Computed values

Task: estimate the optB88-vdW result for cubic TiBr4.
Answer: E_form -1.2 eV per atom
In experiments on it, the formation enthalpy is -616.7 kJ/mol (298 K).

Q: What does PET-OMATPES (a learned potential that was trained on r2SCAN), at its own relaxed structure and not DFT's give for orthorhombic Ag2SO4?
A: The E_form is -1.0 eV per atom.
In experiments on Ag2SO4 (Fddd), the formation enthalpy is -716 kJ/mol, or -1.06 eV/atom (298.15 K, evaluated thermochemical table).

Task: estimate the revPBE+D3 result for KCN in Pmmn.
Answer: E_form -0.3 eV per atom
Experimentally, KCN (Fm-3m) has a formation enthalpy of -26.9 kcal/mol (298 K).

Q: What does revPBE+D3 give for zircon-type CrYO4 (remark: D3 may have made this false)?
A: The E_form is -2.6 eV per atom.

Q: What does AM05 give for C15 LaRu2 in Fd-3m?
A: The E_form is 0.0 eV per atom.

Q: What does rVV10 give for CeB6 in Pm-3m?
A: The E_form is -0.5 eV per atom.
Measurements on it find a formation enthalpy of -351.6 kJ/mol (298 K).

Task: estimate the r2SCAN0 result for Tl4Nb2S11 in P-1.
Answer: E_form -0.7 eV per atom

Q: What does vdW-DF2 give for Al2ZnO4 spinel in Fd-3m?
A: The E_form is -2.9 eV per atom.
Experimentally, Al2ZnO4 (Fd-3m) has a formation enthalpy of -2071 kJ/mol, or -3.0668 eV/atom (298 K).

Task: estimate the BEEF-vdW result for the cesium gadolinium mercury selenide CsGdHgSe3 in Cmcm.
Answer: E_form -1.2 eV per atom

Q: What does vdW-DF2 give for CuAl2-type NiZr2?
A: The E_form is -0.4 eV per atom.
When it is measured, the formation enthalpy is -112 kJ/mol (powder, calorimetry).

Q: What does r2SCAN+D3 give for CdCs2Ge3Se8 in P2_12_12_1?
A: The E_form is -0.7 eV per atom.

Q: What does optB86b-vdW give for sperrylite (PtAs2)?
A: The E_form is -0.5 eV per atom.
When PtAs2 (Pa-3) is measured, the formation enthalpy is -176 kJ/mol (give or take 0.051, at 298 K, from decomposition pressures by torsion effusion).

Task: estimate the r2SCAN, corrected for spin-orbit coupling result for Li2MoO6Te in P2_1/c.
Answer: E_form -1.9 eV per atom

Task: estimate the r²SCAN result for gamma-CuBr in F-43m.
Answer: E_form -0.3 eV per atom
Experiment gives it a formation enthalpy of -104.6 kJ/mol, or -0.5421 eV/atom (298 K).

Task: estimate the BLYP result for double perovskite FeNaCs2Cl6 in Fm-3m.
Answer: E_form -1.6 eV per atom

Task: estimate the HSE06+D3 result for rock salt HfN in Fm-3m.
Answer: E_form -1.9 eV per atom
Experiment gives HfN (Fm-3m) a formation enthalpy of -371 kJ/mol.